Task: estimate the DFT-LDA result for trigonal GST-147 ((0001) in-plane biaxial strain of -1%).
Answer: strain energy 1.587 meV per atom and mean biaxial stress (tension positive) -0.847 GPa

Task: estimate the DFT (PBE) result for titanium dioxide (space group Fd-3m, #227) (under biaxial strain of +3% in the (001) plane, other dimensions fixed).
Answer: strain energy 23.90 meV per atom and mean biaxial stress (tension positive) 5.083 GPa

Task: estimate the optB88-vdW result for Al3InN3As (space group P3m1, #156) (remark: doubtful: the k-mesh, or the interpolation on it, may be too coarse).
Answer: near-Fermi-level density of states (DOS, window half-width ≈ 0.2 eV) 0.125 states/eV per atom

Task: estimate the DFT (PBE) result for rock-salt gallium telluride (space group Fm-3m, #225).
Answer: atomic volume 25.7 Å3/atom
In experiments on GaTe (C2/m), the volume is 29.94 Å³/atom (diffraction).

Q: What does PET-OMat-S (machine-learned potential) give for Cd3Ni (space group Pm-3m, #221)?
A: The shear modulus (VRH average) is 15.38 GPa, the polycrystalline Young's modulus (Hill) is 43.68 GPa, the elastic tensor component C11 is 95.45 GPa, the elastic tensor component C12 is 89.15 GPa, the elastic tensor component C44 is 37.50 GPa and the VRH Poisson's ratio is 0.420.

Q: What does DFT (PBEsol) give for 4H-GeC (space group P63mc) (started as P63mc)?
A: The heat of formation is 0.36 eV/atom.

Q: What does DFT (PBEsol) give for yttrium orthoaluminate (space group R32, #155) (at 6 GPa)?
A: The volume change is -3.114 %.

Task: estimate the DFT (r2SCAN) result for potassium tantalate (space group R-3, #148).
Answer: hole effective mass mh* harmonically averaged over directions 2.318 mₑ

Task: estimate the DFT (PBE) result for a sheet of InTe (+1% biaxial strain in its plane).
Answer: nearest-neighbor distance averaged over all atoms 2.859 Å, distance between the outermost atomic planes 5.557 Å, minimum first-shell distance around Te 2.894 Å and longest Te bond length in the first coordination shell 2.894 Å

Q: What does DFT (PBEsol) give for Pb2STe (space group R-3m, #166)?
A: The mass density is 8.135 g cm⁻³, the nearest-neighbor distance averaged over all atoms is 3.032 Å, the unit-cell edge length a is 4.362 Å, the c-axis lattice parameter is 21.33 Å and the Pb-site bond length averaged over the 6 nearest neighbours is 3.086 Å.

Task: estimate the DFT (PBE) result for Zn2HgMgS4 (space group P3m1, #156) ((0001) in-plane biaxial strain of +1.2%).
Answer: strain along the (0001) plane normal -0.838 %

Q: What does RPBE give for LaSc3B (space group Pm-3m, #221)?
A: The lowest zone-center optical phonon frequency (negative if imaginary) is 46.86 cm^-1.

Task: estimate the DFT (PBE) result for WTaN (space group P3m1, #156).
Answer: heat of formation -0.32 eV/atom

Task: estimate the MACE-MPA-0 (machine-learned potential) result for SnSi5C6 (space group P3m1) (-2.4% biaxial strain in the (10-10) plane).
Answer: strain energy 19.01 meV per atom and mean biaxial stress (tension positive) -11.55 GPa

Q: What does DFT (PBEsol) give for FeB-type lanthanum monosilicide?
A: The atomic volume is 24.8 Å3/atom.
When LaSi (Pnma) is measured, the volume is 25.16 Å³/atom (diffraction).

Q: What does DFT (PBEsol) give for a two-dimensional (2D) nanosheet of MoTaS4 (uniaxial strain of +1% in the sheet plane, transverse to the shortest primitive vector, no Poisson relaxation)?
A: The vacuum work function is 5.99 eV.